DFT results

ordered In$_{0.5}$Al$_{0.5}$As$_{0.5}$Sb$_{0.5}$ [Pmn2$_{1}$, no. 31], (110) surface, 15.0 Å thick by optB86b-vdW -> conduction band minimum below the vacuum level 4.2 eV
Rb$_{2}$CdSnTe$_{4}$ [I-42m, no. 121], (100) surface, 8.8 Å thick by DFT-PBEsol -> conduction band minimum below the vacuum level 4.0 eV
NaCuC$_{2}$ [P4/mmm, no. 123], (110) surface, 15.8 Å thick by DFT-r2SCAN -> conduction band minimum below the vacuum level 4.0 eV
ordered In$_{0.5}$Al$_{0.5}$P$_{0.75}$As$_{0.25}$ [P3m1, no. 156], (11-20) surface, 10.1 Å thick by DFT-PBEsol -> conduction band minimum below the vacuum level 4.0 eV
Mg$_{2}$GeO$_{4}$ (magnesium orthogermanate) [Fddd, no. 70], (001) surface, 5.4 Å thick by DFT-HSE06 -> conduction band minimum below the vacuum level 3.1 eV
LaScNiS$_{3}$ [P2$_{1}$/m, no. 11], (010) surface, 5.6 Å thick by DFT-PBEsol -> conduction band minimum below the vacuum level 3.8 eV
CdF$_{2}$ (cadmium fluoride) [P4$_{2}$/mnm, no. 136], (110) surface, 18.1 Å thick by r²SCAN+SOC -> conduction band minimum below the vacuum level 5.2 eV; vs experimental value: CdF2 (fluorite, Fm-3m): electron affinity = 4 eV (single crystal, photoemission yield)
RbSnCl3 [P21/m], (100) surface, 11.0 Å film by PBEsol+D3 -> conduction band minimum below the vacuum level 2.4 eV
ordered Sn$_{0.5}$Ge$_{0.5}$Se$_{0.5}$Te$_{0.5}$ [R3m, no. 160], (11-20) surface, 4.2 Å thick by DFT-PBEsol -> conduction band minimum below the vacuum level 3.9 eV
Al$_{3}$As$_{2}$Sb [Pmn2$_{1}$, no. 31], (100) surface, 12.4 Å thick by DFT (LDA) -> conduction band minimum below the vacuum level 4.3 eV
Ruddlesden-Popper Sr3Fe2O6 [I4/mmm], (101) surface, 7.5 Å film by HSEsol (remark: not the ground state; doubtful: this k-mesh is coarse for a metal) -> conduction band minimum below the vacuum level 2.6 eV
CaFAt [P4/nmm, no. 129], 2D slab, 1L nanosheet by rVV10 -> conduction band minimum below the vacuum level 2.8 eV
PtTe$_{2}$ (platinum ditelluride), 2D slab by WC -> conduction band minimum below the vacuum level 3.9 eV
SnTeS4, sheet by HISS+SOC -> conduction band minimum below the vacuum level 5.0 eV
MnNiS$_{4}$, phosphorus dopant on a sulfur site (next to 1 Mn and 2 Ni) in a sheet, 1 out of 24 by DFT-r2SCAN (remark: doubtful) -> conduction band minimum below the vacuum level 5.8 eV
GeSe [Imm2], (010) surface, 15.8 Å film by DFT-r2SCAN -> conduction band minimum below the vacuum level 4.5 eV; vs experimental value: GeSe (Pnma): electron affinity = 4.27 eV (ionisation energy less the band gap)
Cs$_{2}$MnBr$_{6}$ [Fm-3m, no. 225], (110) surface, 11.2 Å thick by r²SCAN+rVV10 -> conduction band minimum below the vacuum level 5.8 eV
CsAsH [C2/m, no. 12], (010) surface, 5.6 Å thick by HSEsol -> conduction band minimum below the vacuum level 0.7 eV
ReSeTe, sheet by r²SCAN+D3(BJ) -> conduction band minimum below the vacuum level 3.8 eV
MnNiF$_{6}$ [R-3, no. 148], (11-20) surface, 9.9 Å thick by DFT-r2SCAN -> conduction band minimum below the vacuum level 8.2 eV
BaTiF$_{6}$ (barium hexafluorotitanate), thin film exposing the (11-20) face, around 7 angstroms thick, outermost fluorine swapped out for chlorine by N12-SX -> conduction band minimum below the vacuum level 4.8 eV
Sr$_{3}$P$_{2}$ (strontium phosphide) [P-3m1, no. 164], (10-10) surface, 8.8 Å thick by mBEEF -> conduction band minimum below the vacuum level 3.5 eV
MgBe$_{2}$N$_{2}$ [P-3m1, no. 164], (10-11) surface, 11.4 Å thick by r²SCAN+D3(BJ)-ATM -> conduction band minimum below the vacuum level 0.9 eV
hexagonal lanthanum oxysulfide, (11-20) surface, 6.0 Å thick by DFT-PBEsol -> conduction band minimum below the vacuum level 1.8 eV